SnGe2Se3 in No. 156 by PBEsol -> volume 23.2 Å³/atom
LiZn in No. 221 by PBE -> volume 14.9 Å³/atom; vs measured: LiZn (Fd-3m): volume 15.14 Å³/atom (diffraction)
ReMoS2Te2 in No. 156 by LDA -> calculated band gap 0.00 eV
Pd3Pb2S2 in R-3m, -1% uniaxial strain along [11-20] by PBEsol -> volume 20.0 Å³/atom
Ti5W3C4 in No. 160 by PBEsol -> volume 12.6 Å³/atom
Ti2GeSi3 in No. 13, +2% biaxial strain parallel to (001) by r²SCAN -> lattice constant a 4.934 Å, lattice constant b 8.494 Å, lattice constant c 4.932 Å, density 4.685 g/cm³, mean distance to the nearest neighbour 2.559 Å, shortest distance from Ti to its first shell of neighbours 2.564 Å
YAl3N4 in No. 221 by HSE06 -> calculated band gap 2.95 eV
GaBP2 in No. 160 by PET-OMAD-S (machine-learned potential) (remark: without LO-TO splitting) -> highest zone-center phonon frequency 708 cm-1